rhombohedral rhodium(III) fluoride (#167) | r²SCAN | computed Eg 1.4 eV
monoclinic Ca1 Cl6 Hg2 (#12) | r2SCAN+rVV10 | computed Eg 3.2 eV
tetragonal Sc1 Zn12 (#139) | r2SCAN+rVV10 | computed Eg 0.0 eV
NaCo(CO3)2 (P-31c) | HSE | computed Eg 4.2 eV
orthorhombic La1 O4 Sc1 Sr1 (#63) | HSE | computed Eg 3.2 eV
TlBiO2 (P2) | HSE | computed Eg 1.6 eV
layered lithium cobalt dioxide | HSE | computed Eg 4.2 eV
cubic potassium tetrahydridoborate (#216) | r²SCAN | computed Eg 6.6 eV
orthorhombic Cl1 Cu1 Hg1 Se1 (#55) | r2SCAN+D4 | computed Eg 0.8 eV
monoclinic Cd7 In2 Te10 (#5) | r2SCAN+rVV10 | computed Eg 1.1 eV
trigonal Hf1 O6 Pt2 (#162) | HSE | computed Eg 3.3 eV
Pb2O(SeO4) (C2/m) | HSE | computed Eg 3.9 eV
cubic indium monobromide (#225) | HSE | computed Eg 1.6 eV [expt.: InBr (Cmcm): band gap = 2.13 eV (single crystal, 2 K, wavelength-modulated absorption)]
tetragonal ordered PdCd0.5Zn0.5 (#123) | r²SCAN | computed Eg 0.0 eV
CaTiN2 (P4/nmm) | HSE | computed Eg 1.9 eV
tetragonal Ge1 P4 Sr2 (#122) | HSE | computed Eg 1.3 eV
orthorhombic Cu2 Ga1 Zn1 (#62) | r²SCAN | computed Eg 0.0 eV
orthorhombic Cl2 O5 W2 (#42) | HSE | computed Eg 3.2 eV
trigonal In1 Mg1 Sb1 Te1 (#156) | r2SCAN+rVV10 | computed Eg 0.3 eV
hexagonal ordered Ba0.5Sr0.5ThN2 (#194) | r2SCAN+rVV10 | computed Eg 1.0 eV
tetragonal Ag1 Al1 Se4 Sn1 (#82) | HSE | computed Eg 2.0 eV [expt.: Ag1 Al1 Se4 Sn1 (tetragonal): band gap = 1.85 eV]
triclinic F3 S1 Sb1 Sn1 (#1) | HSE | computed Eg 3.4 eV
orthorhombic Cs1 Hg1 Nd1 Se3 (#63) | HSE (remark: 4f levels left out) | computed Eg 2.3 eV
orthorhombic K1 N3 Si2 (#36) | HSE | computed Eg 5.1 eV
wurtz-stannite Cu2MgSiSe4 | r²SCAN | computed Eg 1.3 eV
Ba2OSe (P4/nmm) | HSE06+D3 | computed Eg 3.0 eV
cubic Ir7 Sc4 Si6 (#229) | r²SCAN | computed Eg 0.0 eV
orthorhombic Ba1 Cu1 Na1 O3 (#63) | r2SCAN+rVV10 | computed Eg 0.5 eV
AsSBr (Ama2) | r2SCAN+D4 | computed Eg 2.4 eV [expt.: AsSBr (phase not stated): optical gap = 2.67 eV (absorption edge)]
tetragonal F2 I2 K2 Pb1 (#139) | HSE | computed Eg 3.9 eV
LuSbO3 (R3m) | HSE | computed Eg 4.7 eV
orthorhombic Ge3 Mo3 O16 Zn4 (#26) | HSE | computed Eg 3.1 eV